Calculated properties

Li6OTe2 [Fm-3m]; DFT-HSE06; formation energy -1.35 eV/atom
AlGaN2 [Cmmm]; RPA@r²SCAN; formation energy -1.07 eV/atom
Al4AsSb3 [Pmm2]; optB88-vdW; formation energy -0.31 eV/atom
B2Ga2Al3As7 [R3m]; SCAN+rVV10 (remark: doubtful: it includes the strain energy of another functional's geometry); formation energy -0.19 eV/atom
BaCaCdO3 [Cmcm]; DFT-r2SCAN; formation energy -2.24 eV/atom
Li2PdCu9 [P-3m1]; DFT (LDA) (remark: doubtful: it includes the strain energy of another functional's geometry); formation energy -0.05 eV/atom
LaLiO2 [P63/mmc]; WC; formation energy -2.90 eV/atom
CuInMgTe3 [Cm]; DFT-r2SCAN; formation energy -0.57 eV/atom
Ni3Rh [I4/mmm]; RPA@PBEsol (remark: doubtful: it includes the strain energy of another functional's geometry); formation energy 0.02 eV/atom
K3BiF6 [R3]; SCAN+rVV10; formation energy -2.83 eV/atom
CdCl6CsSc [P312]; PET-MAD-S 1.6 (machine-learned potential); formation energy -2.11 eV/atom
GaLi2 [Cmcm]; DFT-HSE06; formation energy -0.32 eV/atom [expt.: formation enthalpy = -73.8 kJ/mol (by direct reaction calorimetry)]
Ga2N2NbTi3 [P3m1]; DFT-PBEsol; formation energy -1.22 eV/atom
InO4P [Cmmm]; DFT-r2SCAN; formation energy -1.73 eV/atom
AgAs2Ba2Li [P-6m2]; DFT (LDA); formation energy -0.91 eV/atom
Al2MgSSeTe2 [P1]; r²SCAN+SOC; formation energy -0.97 eV/atom
InPd3 [P63/mmc]; DFT-PBEsol; formation energy -0.45 eV/atom [expt.: InPd3 (I4/mmm): formation enthalpy = -212.6 kJ/mol (powder, 320 K, liquid-tin solution calorimetry)]
Pb2ZnSnSe4 [P2/m]; DFT-HSE06; formation energy -0.48 eV/atom
ordered Cd0.75Hg0.25Se0.75Te0.25 [P3m1]; DFT-PBEsol; formation energy -0.44 eV/atom
Hf3Pt8Ta [Immm]; DFT-r2SCAN; formation energy -1.04 eV/atom
As2CuGa3Se2 [P-4m2]; DFT-HSE06; formation energy -0.54 eV/atom
C4Sn2TaTi [P3m1]; optB86b-vdW (remark: doubtful: it includes the strain energy of another functional's geometry); formation energy 0.39 eV/atom
fluorite-type H2La [Fm-3m]; RPA@r²SCAN; formation energy -0.66 eV/atom [expt.: formation enthalpy = -210 kJ/mol]
B2FeTi [Amm2]; SevenNet-l3i5 (machine-learned potential); formation energy -0.68 eV/atom
Ga3GeRh4 [P4/mmm]; DFT-HSE06; formation energy -0.81 eV/atom
ZnAl2Se4 [I-42m]; r²SCAN+rVV10; formation energy -0.97 eV/atom
ordered CsNbTe0.5S0.5Se2 [P1]; DFT-PBEsol; formation energy -0.88 eV/atom
As2BaCoNi [I-4m2]; LAK (remark: doubtful: it includes the strain energy of another functional's geometry); formation energy -0.58 eV/atom
Pt2YZn [P4/mmm]; DFT-PBEsol; formation energy -0.79 eV/atom
ordered Ti0.25Zr0.75S0.25Se1.75 [P3m1]; DFT (LDA); formation energy -1.34 eV/atom
Ga2Al4P5As [P3m1]; DFT (LDA); formation energy -0.51 eV/atom
LuInSe2 [R3m]; DFT-PBEsol; formation energy -1.21 eV/atom